DFT results

TiCo (Pnma), (100) surface, 7.8 Å film / HSE06 / vacuum work function 3.41 eV
Ca2NbNi3As4 (calcium niobium nickel arsenide) (No. 115), neutral As vacancy (site 3 of 3), 30-atom cell, from the pure elements / optPBE-vdW (remark: doubtful: it includes the strain energy of another functional's geometry) / formation energy E_f 3.43 eV
Si4CSn3 (No. 25) / HLE17 / DOS within ~0.4 eV of E_F 0.134 states/eV per atom
intermetallic ScRu4Sn6 (No. 121), (001) surface plane, 4.9 Å film / r2SCAN / computed band gap 0.00 eV
intermetallic ZrNi4Ga (No. 216), Pb replacing Ga, 1 in 4 / HSE06 / substitution energy E_sub 1.24 eV
Hf2S2TeSe (No. 44) / PET-MAD-S 1.6 (machine-learned potential) / V/N 26.1 Å³ per atom
intermetallic FeCo5Al6 (No. 65), (010) surface plane, 6.0 Å film / r2SCAN+rVV10 / DOS within ~0.2 eV of E_F 0.536 states/eV per atom / spin polarization around the Fermi energy -16.99 % / largest atomic spin magnetic moment 2.390 μB
ScHf5N6 (C2/m), neutral Hf vacancy (site 1 of 3), 36-atom cell / HSE06 / DOS within ~0.4 eV of E_F 0.161 states/eV per atom
Mg3Ni2Ga (Fd-3m), neutral C interstitial, 24-atom cell, from the pure elements / PBEsol / formation energy E_f 2.43 eV
1T-PdTe2, Ag replacing Pd, 1 in 9 / HISS / DOS within ~0.4 eV of E_F 0.358 states/eV per atom
intermetallic MnCo3Ga4 (No. 123), (110) surface plane, 7.9 Å film / r2SCAN / vacuum work function 4.60 eV
BiSbO4 (No. 88) / HSE06 / V/N 13.6 Å³ per atom [experiment: BiSbO4 (C2/c): volume 12.86 Å³/atom (293 K, diffraction)]
intermetallic Au5Ag6Ga (No. 12) / r2SCAN+D3(BJ) / DOS within ~0.4 eV of E_F 0.274 states/eV per atom
Ni2H (nickel hydride) (No. 164) / HSE03 (remark: doubtful: the cells may be in different spin or electronic states, so their differences needn't come from the stated change) / DOS within ~0.4 eV of E_F 0.436 states/eV per atom / spin polarization around the Fermi energy -61.36 % / largest atomic spin magnetic moment 0.784 μB
MgSc2Br6 (magnesium scandium bromide) (No. 12) / r2SCAN+D3(BJ) / DOS within ~0.2 eV of E_F 0.637 states/eV per atom
Rh2Cu5 (C2/c), (001) surface, 10.0 Å film / r2SCAN+D3(BJ) / DOS within ~0.2 eV of E_F 0.929 states/eV per atom